D024 TiNi₃ | MEAM (force field) | volume: 12.0 Å³/atom; vs experimental value: volume 11.67 Å³/atom (diffraction)
Pd2SiGe [Pmc21] | PBEsol | volume: 15.2 Å³/atom
6H-ZnS [P63mc] | LDA | volume: 18.7 Å³/atom; vs experimental value: ZnS (4-layer polytype, P63mc): volume 19.81 Å³/atom (diffraction)
theta-Al2O3 [C2/m] | AM05 | volume: 9.5 Å³/atom; vs experimental value: volume 9.37 Å³/atom (diffraction)
Mg₂CuAg₃ [R3̄m] | EAM (force field) | volume: 18.5 Å³/atom
AgInSn [P3m1] | r2SCAN | volume: 23.5 Å³/atom
ilmenite NaSbO3 [R-3] | MACE-MPA-0 (machine-learned potential) | volume: 13.4 Å³/atom; vs experimental value: volume 12.92 Å³/atom (diffraction)
GeSb2SeTe3 [R3m] | LDA | volume: 28.1 Å³/atom
Cd₂HgZn₂Se₅ [Cm] | PBEsol | volume: 26.6 Å³/atom
CoNiAs₂ [P3̄m1] | PBE | volume: 14.2 Å³/atom
AlInGa₂SbAs₃ [Pm] | revPBE+D3(BJ) | volume: 25.2 Å³/atom
Sr2ScRuO6 [R-3] | PBE | volume: 13.0 Å³/atom
Zn₂CdHg₃S₃Te₃ [Cm] | PBEsol | volume: 27.5 Å³/atom
Ti₂GeSi₃ [C2] | PBE | volume: 14.7 Å³/atom
Sn3Si3N8 [Pm] | PET-OMAD-S (machine-learned potential) | volume: 13.2 Å³/atom
Pt2Si [I4/mmm] | PET-OMAD-S (machine-learned potential) (remark: doubtful) | volume: 15.2 Å³/atom; vs experimental value: volume 15.49 Å³/atom (diffraction)
Sc₂In₂AlN₅ [Imm2] | PBEsol | volume: 11.3 Å³/atom
orthorhombic AgF₂ | rev-vdW-DF2 | volume: 14.2 Å³/atom; vs experimental value: volume 13.80 Å³/atom (diffraction)
CrFeB₈ [P2/m] | PBEsol | volume: 7.1 Å³/atom
Pb₄Hf₂ZrSnO₁₂ [Amm2] | r2SCAN | volume: 14.2 Å³/atom
ReMoSbS₂ [Pm] | MACE-MPA-0 (machine-learned potential) | volume: 18.8 Å³/atom
TiPt8 [I4/mmm] | PBE | volume: 15.5 Å³/atom; vs experimental value: volume 14.96 Å³/atom (diffraction)
ScZnAlO₄ [Cm] | PBEsol | volume: 11.3 Å³/atom
RuNiSi4 [P4/mmm] | PBEsol | volume: 13.9 Å³/atom
Ni3Sn4 [C2/m] | PBEsol | volume: 17.5 Å³/atom; vs experimental value: volume 17.86 Å³/atom (diffraction)
YMnAs₂ [P4/nmm] | MACE-MPA-0 (machine-learned potential) | volume: 19.0 Å³/atom
Pb₆CdHgSe₂Te₆ [Imm2] | PBEsol | volume: 31.7 Å³/atom
hexagonal La₂O₃ [P3̄m1] | PBEsol | volume: 15.9 Å³/atom; vs experimental value: La2O3 (Ia-3): volume 18.62 Å³/atom (diffraction)
B19 WIr | PBEsol | volume: 14.7 Å³/atom; vs experimental value: volume 14.78 Å³/atom (diffraction)
Ba2SnPbO6 [Fm-3m] | MACE-MPA-0 (machine-learned potential) | volume: 15.5 Å³/atom
SrAu2As2 [P4/nmm] | PET-OMAD-S (machine-learned potential) | volume: 21.6 Å³/atom
HfTaC₂ [R3̄m] | PBE | volume: 11.8 Å³/atom